Simulation summary

AcAgOSe (P4/nmm) (+1.5% (110) biaxial strain) was studied in MACE-MPA-0+D3(BJ) (machine-learned potential), where its volume per atom equals 20.4 Å^3/atom.

Within PET-MAD-S 1.6 (machine-learned potential), Ti6TaSiC4 (P-6m2) (remark: without LO-TO splitting) is found to have a top zone-centre optical mode of 638 cm⁻¹.

Within hybrid DFT (HSE06), SrO2 (Immm) (at 2.5 GPa) is found to have a unit cell dimension a of 4.179 Å, a lattice parameter b of 4.386 Å, a unit-cell parameter c of 4.869 Å, a calculated density of 4.451 g/cm³, an average nearest-neighbor distance of 1.832 Å and a minimum first-shell distance around Sr of 2.544 Å. As measured, SrO2 (tetragonal, I4/mmm) at ambient pressure has a density of 4.78 g/cm³ (298 K).

Within MACE-MPA-0 (machine-learned potential), Ca2MgN2 (C2/m) (constrained to the Ca2MnN2 lattice) is found to have a lowest zone-center optical phonon frequency (negative if imaginary) of 144.1 cm⁻¹.

Within hybrid DFT (HSE06), KAgPtF6 (P312) is found to have a calculated minimum direct energy gap of 4.174 eV.

LuSc3S3O4 (Amm2) was studied in hybrid DFT (HSE06), where its calculated VBM–CBM gap equals 2.68 eV.

Within SevenNet-0+D3(BJ) (machine-learned potential), CAl4Cl6O (R3m) is found to have a volume per atom of 25.4 Å^3/atom.

Within hybrid DFT (HSE06), LaSc2Ga3 (P4/mmm) (remark: without LO-TO splitting) is found to have a top zone-centre optical mode of 227 cm⁻¹.

Within rVV10, BeS (P-3m1) (-2% (0001) biaxial strain) is found to have a lowest zone-center optical phonon frequency (negative if imaginary) of 161.7 cm⁻¹.

Within HSE06+BSE, Zr3GeO8 (I-42m) (-1% biaxial strain in the (110) plane) is found to have a binding energy E_bind of the lowest momentum-direct exciton of 0.553 eV, a lowest dipole-allowed exciton energy of 5.447 eV and a refractive index at 589 nm including excitonic effects of 2.236.

InTe (R3m) was studied in r2SCAN+D3(BJ), where its lowest zone-center optical phonon frequency (negative if imaginary) equals 34.53 cm⁻¹, its average lattice thermal conductivity at 300 K equals 5.864 W/m-K, its lattice thermal conductivity perpendicular to the c axis at 300 K equals 8.154 W/m-K, its c-axis phonon thermal conductivity κph at T = 300 K equals 1.286 W/m-K and its mean phonon thermal conductivity κph at 300 K, excluding phonon-isotope scattering equals 5.962 W/m-K. Experimentally, InTe (I4/mcm) has a thermal conductivity of 1 W/(m K) (300 K), a thermal conductivity of 0.5 W/(m K) (300 K, lattice part, approximate) and a thermal conductivity of 1.2 W/(m K) (single crystal, along c, 300 K, less the electrons' part, PPMS thermal transport option).

Within SevenNet-0 (machine-learned potential), BaPdPO6 (P312) is found to have a heat of formation of -1.60 eV/atom.

ScMnRuSi2 (I-4m2) was studied in DFT (r2SCAN), where its volume per atom equals 15.3 Å^3/atom.

Within DFT (r2SCAN), HfZrNi4Cu6 (Immm) is found to have an average distance d_avg from Hf to the 6 nearest atoms of 2.721 Å.

Ta2SiP (P4mm) (constrained to the W2SiP lattice) was studied in DFT (r2SCAN), where its DOS within ~0.2 eV of EF equals 0.402 states/eV per atom, its ⟨vF⟩ equals 4.912 10⁵ m/s, its direction-averaged ωp equals 4.783 eV, its Drude plasma frequency for light polarized in the basal plane equals 5.404 eV, its Drude ħω_p (c-axis component) equals 3.197 eV and its bulk resistivity × MFP, directional mean equals 12.35 10⁻¹⁶ Ω m².

Within hybrid DFT (HSE06), NaTaAs2 (I-42d) (remark: without LO-TO splitting) is found to have a top zone-centre optical mode of 285 cm⁻¹.

Within hybrid DFT (HSE06), CdGe4Te5 (I4/mmm) is found to have a volume per atom of 26.8 Å^3/atom.

Within DFT (r2SCAN), Hg2Mg3S2Te3 (R3m) is found to have a calculated density of 5.083 g/cm³, an average nearest-neighbor distance of 2.625 Å, a unit cell dimension a of 4.398 Å, a unit-cell parameter c of 53.87 Å and an average Mg-site bond length (first coordination sphere) of 2.672 Å.

Nb4MoAl (P4/mmm) was studied in r2SCAN+rVV10, where its heat of formation equals -0.14 eV/atom.

In3Al2P2Sb3 (R3m) was studied in DFT (r2SCAN), where its lowest zone-center optical phonon frequency (negative if imaginary) equals 27.96 cm⁻¹.

Ti2W2C3 (C2/m) was studied in HISS, where its calculated VBM–CBM gap equals 0.00 eV.

Within DFT (r2SCAN), BaAg2Sn2 (Fmmm) is found to have a DOS within ~0.4 eV of EF of 0.373 states/eV per atom.

Within DFT-PBEsol, SrZnOTe (P6_3mc) is found to have an effective mass of electrons of 0.19 m0.

Within LDA (VWN), Sn2TiSe4Te2 (C2/m) (external pressure of 6 GPa) is found to have a DOS within ~0.2 eV of EF of 0.428 states/eV per atom.